Computed values

Q: What does r²SCAN give for Ru2FeP3 (Pnma)?
A: The total magnetic moment per atom is 0.0 μ_B/atom.

Task: estimate the r²SCAN result for the NiCo7Si16(111) surface (Fm-3m) (spin-restricted).
Answer: specific surface energy 1.7 J/m2

Task: estimate the r²SCAN+U result for TiMnCu4O6 (Cm).
Answer: bulk modulus 111 GPa

Q: What does r²SCAN give for TaCu2O4 (P-1)?
A: The total magnetic moment per atom is 0.0 μ_B/atom.

Q: What does r²SCAN+rVV10 give for CoSiTe4 (P2/m)?
A: The total magnetic moment per atom is 0.0 μ_B/atom.

Q: What does r²SCAN+rVV10 give for dimolybdenum pentasulfide (R-3m)?
A: The formation energy from the elements is -0.6 eV per atom.

Q: What does r²SCAN+rVV10 give for Sn2Al2BeN4 (P2_1/m)?
A: The total magnetic moment per atom is 0.0 μ_B/atom.

Q: What does r²SCAN give for Ga6PdCr5 (Immm)?
A: The volume is 15 A^3/atom.

Task: estimate the r²SCAN result for the AlCuMn2(101) surface (P4/mmm).
Answer: E_vac − EF 4.2 eV

Measurements on MgSiO3 (Pbca) find a volume of 10.41 Å³/atom (diffraction).
Task: estimate the r²SCAN result for magnesium metasilicate (Fmmm).
Answer: volume 16 A^3/atom

Task: estimate the r²SCAN result for SnV6La12 (R-3) (spin-restricted).
Answer: formation energy from the elements 0.2 eV per atom

Task: estimate the r²SCAN result for ReHfBa2N5 (Pnma).
Answer: high-frequency dielectric constant ε∞ 6.90, lowest optical phonon frequency at Γ 16 cm⁻¹ and ω_max(Γ) with LO–TO splitting 1004 cm⁻¹

Q: What does r²SCAN+U give for Zr3Mn2O8 (P4_332)?
A: The volume is 14 A^3/atom.

Q: What does r²SCAN+rVV10 give for SnIn2ZnO6 (R3)?
A: The formation energy from the elements is -1.8 eV per atom.

Q: What does r²SCAN give for the Ru3LuB2(21-31) surface (P6/mmm)?
A: The specific surface energy is 2.4 J/m2.

Task: estimate the GGA-PBEsol result for Ni17Fe15 (R-3m).
Answer: formation energy from the elements 0.0 eV per atom

Task: estimate the r²SCAN+rVV10 result for IrMgAs2Se6 (Pbca).
Answer: calculated minimum direct band gap 0.74 eV

Task: estimate the AFQMC on cohesion (with the RPA's size correction) result for Be3SiO4 (C222).
Answer: AFQMC cohesive energy 5.93 eV per atom and fraction of the cohesive energy due to electron correlation 27 %

Q: What does r²SCAN give for ordered V3Sb0.5P0.5 (F4_132)?
A: The density is 7.07 g/cm^3, the energy relative to competing phases is 23 meV/atom, the cohesive energy is 4.73 eV per atom and the D(EF) is 0.32 per eV per atom.

Experimentally, In2O3 (cubic bixbyite, Ia-3) has an optical gap of 3.75 eV.
Task: estimate the r²SCAN+rVV10 result for corundum-type diindium trioxide.
Answer: calculated minimum direct band gap 1.84 eV

Q: What does r²SCAN+rVV10 give for Sc2Te2S (C2/m)?
A: The volume is 28 A^3/atom.

Q: What does r²SCAN give for Be3Cu2CoFe (I4mm)?
A: The volume is 10 A^3/atom.

Measurements on GeO2 (P42/mnm) find a bulk modulus of 257.6 GPa (rutile, ultrasonics), a shear modulus of 150.8 GPa (rutile structure, 298 K, isotropic average) and a Young's modulus of 378 GPa (tetragonal, isotropic average).
Q: What does HSE give for rutile germanium(IV) oxide?
A: The HSE06 bulk modulus is 253 GPa, the shear modulus (HSE06) is 151 GPa and the E (HSE06) is 377 GPa.

Task: estimate the r²SCAN result for Mo2WN3 (Amm2).
Answer: total magnetic moment per atom 0.0 μ_B/atom

Q: What does r²SCAN+rVV10 give for Cd2AsSe4F (P1)?
A: The volume is 25 A^3/atom.

Task: estimate the HSE result for CuBa2Sb (Fm-3m).
Answer: calculated band gap 0.6 eV

Task: estimate the r²SCAN result for B6C (R-3m).
Answer: bulk modulus 236 GPa

Q: What does r²SCAN+U give for Co2IBr3 (P2221)?
A: The bulk modulus is 9 GPa.

Task: estimate the PBEsol+DMFT at 600 K with a fixed double counting result for manganese silicide (P4/mmm).
Answer: smaller of the magnetic-ion shares of the valence and conduction band edge states in DMFT, taken as 0 when no gap exists or a wide band sets it 0.00 % and DMFT average long-lived local moment per Mn atom 1.70 μ_B

Task: estimate the r²SCAN+rVV10 result for La2PNSe4 (P2_1).
Answer: formation energy from the elements -1.5 eV per atom

Q: What does r²SCAN give for Ag6TiLa (R3m) (remark: the magnetic order is undecided)?
A: The total magnetic moment per atom is 0.0 μ_B/atom.

Q: What does r²SCAN+rVV10 give for TaRuBiO7 (Pnma)?
A: The site magnetic moment (max.) is 0.74 μ_B, the μ_0M_s is 0.00 T and the ferromagnetic stabilization energy relative to the lowest competing magnetic order is -43 meV per magnetic atom.